double perovskite ScBa2SbO6, phosphorus-on-oxygen substitution (PO), 1 in 24 by BLYP (remark: doubtful: it includes the strain energy of another functional's geometry) => substitution energy 7.1 eV
CoAu2Zn5 in I4/mmm by HSEsol => D(E) averaged from about 0.2 eV below to about 0.2 eV above EF 0.258 states/eV per atom
Bi2Te3 in Pnma, orthorhombic by r2SCAN+D3(BJ) => atomic volume 35 A^3/atom; vs lab value: Bi2Te3 (R-3m): volume = 33.87 Å³/atom (diffraction)
WNbTaSi6 in Fmm2, orthorhombic, neutral tungsten-on-silicon antisite defect (WSi) (next to 1 Nb, 5 Si, 3 Ta and 1 W), 27-atom cell by r²SCAN => mean outward relaxation of the nearest neighbours around the defect 0.023 angstrom, largest displacement magnitude among host-lattice atoms 0.143 angstrom
NiRuY2 in P4/mmm, tetragonal, hafnium-on-yttrium substitution (HfY), 1 in 16 by HSE => D(E) averaged from about 0.4 eV below to about 0.4 eV above EF 0.362 states/eV per atom
SnGaHf4N2 in P-6m2, hexagonal by BLYP => D(E) averaged from about 0.4 eV below to about 0.4 eV above EF 0.366 states/eV per atom
SnGa2AuSr(010) in Imm2, orthorhombic, 9.3 Å film by AM05 (remark: doubtful) => D(E) averaged from about 0.2 eV below to about 0.2 eV above EF 0.454 states/eV per atom
Pb2CdS3 in Immm, (100) surface, 8.0 Å film by GGA-PBEsol => ionisation energy 4.6 eV
MnPdLaGe2(100) in I-4m2, tetragonal, 6.4 Å film by HISS => calculated band gap 0.0 eV
CoRuCaAs2(100) in I-4m2, tetragonal, 5.9 Å film by HSE (remark: doubtful: the cell's symmetry or starting geometry may have kept it from a lower structure) => vacuum work function 4.0 eV
Sn2GeSi in P63mc, neutral Ge-on-Si antisite, 32-atom cell by r²SCAN => D(E) averaged from about 0.4 eV below to about 0.4 eV above EF 0.191 states/eV per atom
BaCaCdSb2 in Cmc21, (100) surface, 7.1 Å film by r²SCAN => electron affinity χ 3.2 eV
ordered AgTe0.5S0.5 in Cmc21, orthorhombic, neutral silver monovacancy (VAg) (next to 2 S), 32-atom cell by r²SCAN => D(E) averaged from about 0.4 eV below to about 0.4 eV above EF 0.136 states/eV per atom
HgPd2MgSr in F222, orthorhombic by mBEEF => D(E) averaged from about 0.4 eV below to about 0.4 eV above EF 0.341 states/eV per atom
Cu4Mn3Ge2, slab model of the (10-10) surface, about 12 Å thick (on the ordered crystal's own axes), with Pd for the outermost Cu by r²SCAN => magnetic moment 1.3 Bohr magnetons per atom
Nb3TaHf2N6 in P3m1, trigonal, neutral niobium monovacancy (VNb) (site 1 of 3), 48-atom cell by r2SCAN+SOC => D(E) averaged from about 0.4 eV below to about 0.4 eV above EF 0.273 states/eV per atom
AgSn5 in Fmmm, neutral Sn vacancy (13-fold site), 24-atom cell by optB86b-vdW => D(E) averaged from about 0.4 eV below to about 0.4 eV above EF 0.464 states/eV per atom
Sc4B7C in Cmmm, orthorhombic, close pair by HSE (remark: doubtful: it includes the strain energy of another functional's geometry) => pair interaction energy E_int (negative values indicate attraction) 0.672 eV
Zr3Pd3Zn2Al in Amm2, neutral Zr vacancy (site 2 of 2), 27-atom cell by r²SCAN => D(E) averaged from about 0.4 eV below to about 0.4 eV above EF 0.667 states/eV per atom
NbFeBa2O6 in P4/mmm, tetragonal by r²SCAN (remark: not the ground state) => a-axis lattice constant 4.033 angstrom, lattice parameter c 8.268 angstrom
Pd6Zn2B in Fm-3m, (111) surface, 13.7 Å film by BEEF-vdW (remark: doubtful) => vacuum work function 4.9 eV
TiZrHfTe3Se3 in Cm, monoclinic by rev-vdW-DF2 => ΔHf -1.0 eV per atom
HgCaI2(11-20) in R-3m, rhombohedral, 19.7 Å film by GGA-PBEsol => γ_surf 0.2 J/m²
AlGa3In3Sb7 in Cm, monoclinic, neutral hydrogen at an interstitial site (H(i)), 42-atom cell by HSEsol => calculated ε(lowest unoccupied) − ε(highest occupied) 0.000 eV